Calculated properties

Formula & System & experiment & Functional & Cell volume per atom [Å³/atom] \\
\hline
MgO & ε_[110] = +1.5%, uniaxial & unstrained MgO (Fm-3m): volume = 9.34 Å³/atom (296 K, diffraction) & GGA-PBE & 9.7 \\